rhombohedral Au2SrSnCl6 (space group No. 148) | r2SCAN+D3(BJ) | average ε_∞: 3.902 | long-wavelength index of refraction (isotropic average): 1.976
rhombohedral BaZn3Si (space group No. 160) | HSE | mean density of states in a window of roughly ±0.2 eV centred on E_F: 0.467 states/eV per atom
tetragonal TaAsO5 (space group No. 129) | r²SCAN | lowest zone-centre optic mode frequency (negative when imaginary): -75.49 1/cm | average ε_∞: 3.967 | long-wavelength index of refraction (isotropic average): 1.992 | extraordinary minus ordinary refractive index: 0.034
tetragonal ScZrCoZn (space group No. 99), applied [001]–[100] shear of +3% | r²SCAN (remark: without LO-TO splitting) | highest phonon wavenumber at q = 0 (without LO–TO splitting): 247 1/cm
ε-tetramanganese nitride, +1.5% strain along the [001] axis, no transverse cell relaxation | GGA-PBEsol (remark: doubtful; without LO-TO splitting) | highest phonon wavenumber at q = 0 (without LO–TO splitting): 653 1/cm
orthorhombic MgP2 (space group No. 33) | LDA | volume: 22.3 Å^3/atom
orthorhombic V9Ti2Re (space group No. 65) | HSE | mean density of states in a window of roughly ±0.4 eV centred on E_F: 1.002 states/eV per atom | ΔH_mix relative to V3Re (P4/mmm) and V3Ti (P4/mmm): 1.105 meV atom⁻¹
Cu3AgGe2S4Te2 (space group P1) | MACE-MPA-0 (machine-learned potential) | volume: 22.6 Å^3/atom
tetragonal P2O2Se (space group No. 139) | r²SCAN | mean density of states in a window of roughly ±0.2 eV centred on E_F: 0.115 states/eV per atom
Ca2Zr3O8 (space group C2/m) | SevenNet-0 (machine-learned potential) | Voigt–Reuss–Hill shear modulus: 42.32 GPa | aggregate Young's modulus Y (VRH): 111.9 GPa | polycrystalline Poisson's ratio ν (Hill average): 0.322 | longitudinal sound speed in the polycrystalline material: 6.213 km/s | aggregate shear-wave velocity V_S: 3.184 km/s | Debye temperature from elastic wave velocities: 433.1 K
cinnabar (HgS) (space group P3221), -1.5% biaxial strain in the (10-10) plane | r2SCAN+D3(BJ) (remark: doubtful: two programs disagree under rev-vdW-DF2) | maximum distance from Hg to its first-shell neighbors: 2.392 Å
MgZn4Se2Te3 (space group R3m), on the lattice of MgCd4Se2Te3 | HSE | theoretical band gap E_g: 1.02 eV
2H-tantalum ditelluride | vdW-DF2 | mean density of states in a window of roughly ±0.2 eV centred on E_F: 1.056 states/eV per atom
orthorhombic calcium titanium oxide (space group No. 74) | HSE | volume: 11.1 Å^3/atom; vs measured: CaTiO3 (Pnma): volume 11.17 Å³/atom (298 K, diffraction)
cubic CaZn2Sn (space group No. 225) | BEEF-vdW | mean density of states in a window of roughly ±0.2 eV centred on E_F: 0.260 states/eV per atom
CaCu2SiS4 (space group I-42m) | HSE | theoretical band gap E_g: 3.06 eV
Cs2KAt3 (space group P-3m1) | HSE | volume: 58.6 Å^3/atom
monoclinic CaSbN (space group No. 11) | PET-OMAD-S (machine-learned potential) | bulk elastic modulus: 53 GPa
monoclinic Li2AlGaI8 (space group No. 5) | DD-PBE0 | theoretical E_g^dir: 4.881 eV
In4SiGe3O14 (space group R-3m) | r2SCAN+D3(BJ)-ATM | formation enthalpy: -2.02 eV per atom
orthorhombic Cu2SiS2Te (space group No. 44) | PET-OMat-S+D3(BJ) (machine-learned potential) | formation enthalpy: -0.34 eV per atom
hexagonal ScCuSi (space group No. 194), (0001) biaxial strain, ε = +0.8% | PET-MAD-S 1.6 (machine-learned potential) | lowest zone-centre optic mode frequency (negative when imaginary): -124.2 1/cm
orthorhombic TiZn (space group No. 51), at the lattice parameters of TiAl | GGA-PBEsol | mean density of states in a window of roughly ±0.4 eV centred on E_F: 1.008 states/eV per atom | intraband plasma frequency ω_p (isotropic average): 3.468 eV | orientation-averaged ρλ product: 12.29 10⁻¹⁶ Ω m²
tetragonal B2AsN (space group No. 115), (001) biaxial strain, ε = +0.5% | HSE | lattice strain perpendicular to the (001) planes: -0.228 %
SrPdH4 (space group Immm), +3% shear strain between [001] and [100] | evGW0@PBEsol | theoretical E_g^dir: 3.249 eV
trigonal LiAg2Al3Te6 (space group No. 157) | GGA-PBEsol | Voigt–Reuss–Hill shear modulus: 16.63 GPa | aggregate Young's modulus Y (VRH): 44.92 GPa | highest Γ-point phonon frequency of the simulation cell: 339.4 1/cm | ΔH_mix relative to AgAlTe2 (P3m1) and LiAlTe2 (P3m1): -2.803 meV atom⁻¹ | polycrystalline Poisson's ratio ν (Hill average): 0.351 | longitudinal sound speed in the polycrystalline material: 3.576 km/s
tetragonal Al6As5Sb (space group No. 115), pressurized to 2 GPa | r²SCAN | a: 4.041 Å | c-axis lattice parameter: 17.11 Å | calculated density: 3.912 g/cm^3 | mean nearest-neighbour distance: 2.462 Å | minimum distance from As to its nearest neighbors: 2.449 Å | maximum distance from As to its first-shell neighbors: 2.452 Å
orthorhombic SrPbHf2S4O2 (space group No. 44) | AK13 | average ε_∞: 6.091 | long-wavelength index of refraction (isotropic average): 2.468
monoclinic Ag2Al2STeSe2 (space group No. 5) | PET-OMAD-S (machine-learned potential) | volume: 24.5 Å^3/atom
AgGaGeS4 (space group I-4) | r²SCAN | hole effective mass (harmonic mean over directions): 1.443 m_0
trigonal PdAuIn2 (space group No. 164), (0001) biaxial strain, ε = +1.5% | r2SCAN-L | volume: 22.3 Å^3/atom
orthorhombic SnCdSe2 (space group No. 59), at the lattice parameters of SnZnSe2 | r2SCAN+rVV10 (remark: doubtful) | extinction coefficient k at 589 nm: 1.897